Calculated properties

crystal & symmetry & theory & result & measured \\
\hline
SnSi$_{11}$ & P3m1 & PET-MAD-S 1.6 (machine-learned potential) & G$_H$ 49.72 GPa; Young's modulus (Voigt–Reuss–Hill average) 124.0 GPa; elastic tensor component C$_{11}$ 150.2 GPa; elastic tensor component C$_{12}$ 51.17 GPa; elastic tensor component C$_{13}$ 36.52 GPa; elastic tensor component C$_{33}$ 186.9 GPa & - \\
MgPb$_4$Se$_5$ & C2/m & SevenNet-l3i5 (machine-learned potential) & G$_H$ 23.00 GPa; Young's modulus (Voigt–Reuss–Hill average) 59.38 GPa; VRH Poisson's ratio 0.291; v$_L$ (polycrystal) 3.256 km/s; speed of sound (shear waves, polycrystal) 1.769 km/s; θ$_D$ from the mean sound velocity 193.1 K & - \\
Rb$_2$NaRhH$_6$ & P$\bar{3}$m1 & HSE06 hybrid DFT & G$_H$ 8.55 GPa; Young's modulus (Voigt–Reuss–Hill average) 21.08 GPa; elastic tensor component C$_{11}$ 29.02 GPa; elastic tensor component C$_{12}$ 8.66 GPa; elastic tensor component C$_{13}$ -0.92 GPa; elastic tensor component C$_{33}$ 47.10 GPa & - \\
Zr$_3$TeSe$_2$ & R32 & HSE06 hybrid DFT & G$_H$ 73.35 GPa; Young's modulus (Voigt–Reuss–Hill average) 182.7 GPa; maximum zone-centre vibrational frequency of the computational cell 251.8 cm-1; ZrTe–ZrSe mixing energy (P$\bar{6}$m2 endmembers as reference) 49.50 meV per atom; VRH Poisson's ratio 0.245; v$_L$ (polycrystal) 5.449 km/s & - \\
K2Mg3SnP4 & C222 & PET-OMat-S (machine-learned potential) & G$_H$ 8.60 GPa; Young's modulus (Voigt–Reuss–Hill average) 23.12 GPa; VRH Poisson's ratio 0.343; v$_L$ (polycrystal) 3.821 km/s; speed of sound (shear waves, polycrystal) 1.867 km/s; θ$_D$ from the mean sound velocity 209.5 K & - \\
AgCu$_2$Al & I$\bar{4}$m2 & PET-OMat-S (machine-learned potential) & G$_H$ 29.49 GPa; Young's modulus (Voigt–Reuss–Hill average) 81.61 GPa; elastic tensor component C$_{11}$ 135.1 GPa; elastic tensor component C$_{12}$ 128.7 GPa; elastic tensor component C$_{13}$ 92.64 GPa; elastic tensor component C$_{33}$ 155.3 GPa & - \\
Mg$_4$GeSe$_3$S$_2$ & Cm & PET-OMAD-S (machine-learned potential) & G$_H$ 43.14 GPa; Young's modulus (Voigt–Reuss–Hill average) 106.7 GPa; maximum zone-centre vibrational frequency of the computational cell 263.6 cm-1; Mg$_4$GeS$_5$–Mg$_4$GeSe$_5$ mixing energy (I4 endmembers as reference) 8.757 meV per atom; VRH Poisson's ratio 0.236; v$_L$ (polycrystal) 5.575 km/s & - \\
ScNbAl$_4$ & F$\bar{4}$3m & HSE06 hybrid DFT & G$_H$ 102.7 GPa; Young's modulus (Voigt–Reuss–Hill average) 240.5 GPa; elastic tensor component C$_{11}$ 267.1 GPa; elastic tensor component C$_{12}$ 49.03 GPa; elastic tensor component C$_{44}$ 98.72 GPa; VRH Poisson's ratio 0.171 & - \\
CuFeSb & P4/nmm & PET-OMat-S (machine-learned potential) & G$_H$ 43.07 GPa; Young's modulus (Voigt–Reuss–Hill average) 111.8 GPa; elastic tensor component C$_{11}$ 138.2 GPa; elastic tensor component C$_{12}$ 87.08 GPa; elastic tensor component C$_{13}$ 54.71 GPa; elastic tensor component C$_{33}$ 160.7 GPa & - \\
Sr$_2$Ca$_4$TeS$_5$ & C2 & PET-MAD-S 1.6 (machine-learned potential) & G$_H$ 34.85 GPa; Young's modulus (Voigt–Reuss–Hill average) 85.62 GPa; maximum zone-centre vibrational frequency of the computational cell 256.2 cm-1; VRH Poisson's ratio 0.228; v$_L$ (polycrystal) 5.475 km/s; speed of sound (shear waves, polycrystal) 3.249 km/s & - \\
AuPS$_2$ & Pm & vdW-DF2 & G$_H$ 11.30 GPa; Young's modulus (Voigt–Reuss–Hill average) 29.27 GPa; VRH Poisson's ratio 0.295 & - \\
NaGeP & R3m & PET-OMat-S (machine-learned potential) & G$_H$ 24.64 GPa; Young's modulus (Voigt–Reuss–Hill average) 60.74 GPa; elastic tensor component C$_{11}$ 96.21 GPa; elastic tensor component C$_{12}$ 17.60 GPa; elastic tensor component C$_{13}$ 15.77 GPa; elastic tensor component C$_{33}$ 58.84 GPa & - \\
NbPt$_2$ & Cmcm & SevenNet-0 (machine-learned potential) & G$_H$ 29.12 GPa; Young's modulus (Voigt–Reuss–Hill average) 83.13 GPa; VRH Poisson's ratio 0.427; v$_L$ (polycrystal) 3.768 km/s; speed of sound (shear waves, polycrystal) 1.341 km/s; θ$_D$ from the mean sound velocity 178.1 K & - \\
SnO2 & Fddd & PET-OMAD-S (machine-learned potential) & G$_H$ 44.68 GPa; Young's modulus (Voigt–Reuss–Hill average) 122.0 GPa; maximum zone-centre vibrational frequency of the computational cell 719.3 cm-1; VRH Poisson's ratio 0.365; v$_L$ (polycrystal) 5.888 km/s; speed of sound (shear waves, polycrystal) 2.711 km/s & SnO2 (P42/mnm): shear modulus 98 GPa (polycrystal, ultrasonic), Young's modulus 230 GPa (typical, dense ceramic), Poisson's ratio 0.29 (298 K); SnO2 (cassiterite, P42/mnm): transverse speed of sound 3.4 km/s; SnO2 (rutile, P42/mnm): longitudinal speed of sound 7.02 km/s \\
KNaAu2Te2 & P-3m1 & GGA-PBEsol & G$_H$ 15.71 GPa; Young's modulus (Voigt–Reuss–Hill average) 40.78 GPa; elastic tensor component C$_{11}$ 103.2 GPa; elastic tensor component C$_{12}$ 57.09 GPa; elastic tensor component C$_{13}$ 11.31 GPa; elastic tensor component C$_{33}$ 26.22 GPa & - \\
Co$_3$Ag$_2$Ni$_3$ & P3m1 & PET-OMat-S (machine-learned potential) & G$_H$ 54.37 GPa; Young's modulus (Voigt–Reuss–Hill average) 146.2 GPa; elastic tensor component C$_{11}$ 267.1 GPa; elastic tensor component C$_{12}$ 139.6 GPa; elastic tensor component C$_{13}$ 87.18 GPa; elastic tensor component C$_{33}$ 253.4 GPa & - \\